First-principles data

formula & symmetry & case & theory & remark & result & expt. \\
\hline
Fe$_{4}$PtPd$_{3}$ & P4/mmm, no. 123 & - & EAM (force field) & - & lowest q = 0 optical phonon frequency ν$_{opt}$ (minus sign if imaginary) 56.15 1/cm & - \\
PtAu$_{2}$Fe$_{4}$ & Cmmm, no. 65 & - & EAM (force field) & without LO-TO splitting & ω$_{max}$(Γ) 282 1/cm & - \\
WAlO$_{4}$ & P2$_{1}$/c, no. 14 & - & PET-MAD-S 1.6 (machine-learned potential) & - & V/N 10.1 Å³/atom & WAlO4 (C2/m): volume = 9.78 Å³/atom (diffraction) \\
In$_{2}$O$_{3}$ & P6$_{3}$mc, no. 186 & external pressure of 12 GPa & SCAN & - & V/N 11.8 Å³/atom & In2O3 (R-3c) at ambient pressure: volume = 12.61 Å³/atom (diffraction) \\
FrCrS$_{2}$ & R$\bar{3}$m, no. 166 & tetrahedral magnetic structure & DFT (r2SCAN) & - & net spin moment 0.00 μB/atom & - \\
epsilon-Ti$_{2}$N & - & +2.4% equibiaxial strain in (100) & GFN1-xTB (tight binding) & - & E$_{strain}$ -80.17 meV per atom; half-trace of the in-plane stress tensor (compression negative) 0.328 GPa & - \\
Pt$_{5}$Ga$_{3}$ & Pbam, no. 55 & - & DFT-LDA & doubtful: it includes the strain energy of another functional's geometry & heat of formation -0.57 eV/atom & - \\
BaOCl & C2/m, no. 12 & - & DFT (r2SCAN) & - & heat of formation -2.28 eV/atom & - \\
KBa2O6Br & R-3 & - & hybrid DFT (HSE06) & - & mass per unit volume 5.383 g/cm³; mean nearest-neighbor separation 2.053 Å; lattice constant a 6.017 Å; average Br-site bond length (6 nearest neighbors) 1.776 Å & - \\
CdSn5Te6 & C2/m & - & BLYP & - & heat of formation -0.29 eV/atom & - \\
UPt$_{2}$Ge$_{2}$ & P4/nmm, no. 129 & - & DFT (r2SCAN) & - & net spin moment 0.48 μB/atom & - \\
LaCuO$_{3}$ & R$\bar{3}$c, no. 167 & (0001) biaxial strain, ε$_{∥}$ = +1%, ε$_{⊥}$ = 0 & vdW-DF-cx & - & calculated band gap 0.00 eV & - \\